FeO4Ti (space group C222), under uniaxial strain of -0.75% in the [110] direction
functional: DFT (PBEsol)
volume: 10.8 Å³/atom

In2GaSb3 (space group C2221)
functional: MACE-MPA-0 (machine-learned potential)
volume: 33.8 Å³/atom

BrMgNZn (space group R3m), external pressure of 0.5 GPa
functional: DFT (LDA)
volume: 14.4 Å³/atom

SZn (space group P3m1)
functional: PET-OMat-S (machine-learned potential)
volume: 20.2 Å³/atom
measured: SZn (P63mc): volume 19.81 Å³/atom (diffraction)

Si7Sn9 (space group Cmm2)
functional: DFT (PBEsol)
volume: 27.6 Å³/atom

AgAlO2 (space group R3m), external pressure of 1.5 GPa
functional: DFT (PBE)
volume: 11.0 Å³/atom
measured: AgAlO2 (P63/mmc) at ambient pressure: volume 11.09 Å³/atom (diffraction)

BrMnS2Sb (space group C2/m), ferromagnetic
functional: DFT (PBEsol)
volume: 22.0 Å³/atom
measured: BrMnS2Sb (C2/m): volume 23.38 Å³/atom (diffraction)

LaSi4Ti3 (space group Pm), -2.4% isotropic strain within the (010) plane
functional: DFT (LDA)
volume: 16.4 Å³/atom

1T-Se2Ti
functional: PBE+D3(BJ)
volume: 20.5 Å³/atom
measured: volume 21.80 Å³/atom (diffraction)

B4Co11Er3 (space group P6/mmm)
functional: DFT (PBE)
volume: 11.7 Å³/atom

GeO3Pb (space group Cm)
functional: PET-OMAD-S (machine-learned potential)
volume: 15.2 Å³/atom
measured: GeO3Pb (R-3): volume 17.08 Å³/atom (293 K, diffraction)

SnGeS2 (space group Cm), +0.75% biaxial strain in the (001) plane
functional: MACE-MPA-0 (machine-learned potential)
volume: 23.4 Å³/atom

Ni (space group Fm-3m)
functional: DFT (r2SCAN)
volume: 10.5 Å³/atom
measured: volume 10.94 Å³/atom (diffraction)

wurtzite AlSb, -3% isotropic strain within the (0001) plane
functional: DFT (PBEsol)
volume: 28.0 Å³/atom
measured: unstrained AlSb (F-43m): volume 28.86 Å³/atom (diffraction)

InN4ScY2 (space group P4mm)
functional: PET-OMAD-S (machine-learned potential)
volume: 13.2 Å³/atom

C5Ti4W (space group R-3m), -0.8% isotropic strain within the (0001) plane
functional: DFT (PBE)
volume: 10.1 Å³/atom

AlBN3Sc (space group P3m1)
functional: rev-vdW-DF2
volume: 9.6 Å³/atom

Mo3S5TaTe3 (space group Pm)
functional: r2SCAN+D3(BJ)
volume: 20.9 Å³/atom

V3MoO6 (space group R3), +1.2% uniaxial strain along [0001]
functional: PET-OMat-S (machine-learned potential)
remark: doubtful: it relaxed to a cell whose proportions differ from the given one's by over 8%
volume: 11.2 Å³/atom

MoN2Ti (space group P-3m1), P-3m1-type order, 62% pairs of dissimilar atoms
functional: MACE-MPA-0 (machine-learned potential)
volume: 9.9 Å³/atom

Sn2GeTe3 (space group P-3m1), -1% uniaxial strain along [0001]
functional: PET-MAD-S 1.6 (machine-learned potential)
volume: 30.4 Å³/atom

GeS4Sb2 (space group I-4m2), external pressure of 1.5 GPa
functional: DFT (PBE)
volume: 23.0 Å³/atom

GeO8TiZr2 (space group P-4m2)
functional: MACE-MPA-0 (machine-learned potential)
volume: 11.1 Å³/atom

CdZn3O4 (space group P3m1)
functional: DFT (PBE)
volume: 13.5 Å³/atom

As4MnNa7 (space group P-42m), external pressure of 1 GPa
functional: DFT (PBE)
volume: 26.1 Å³/atom

AgNaNb2O6 (space group R3)
functional: SevenNet-l3i5 (machine-learned potential)
volume: 12.7 Å³/atom

K2O3Si (space group C2/c)
functional: DFT (PBE)
volume: 18.8 Å³/atom
measured: K2O3Si (P21/c): volume 16.80 Å³/atom (diffraction)

delta-NW (space group P-6m2), -1.5% isotropic strain within the (0001) plane
functional: AM05
volume: 9.9 Å³/atom
measured: unstrained NW (P-6m2): volume 10.23 Å³/atom (diffraction)

CsCl-type BeCo
functional: DFT (PBEsol)
volume: 8.6 Å³/atom
measured: volume 8.85 Å³/atom (diffraction)

Sc2SeTe2 (space group R-3m)
functional: rev-vdW-DF2
volume: 26.9 Å³/atom

rock salt AlN, -3% isotropic strain within the (001) plane
functional: MEAM (force field)
volume: 8.3 Å³/atom
measured: unstrained AlN (P63mc): volume 10.43 Å³/atom (diffraction)

GeTa (space group P63/mmc)
functional: RPBE
volume: 22.7 Å³/atom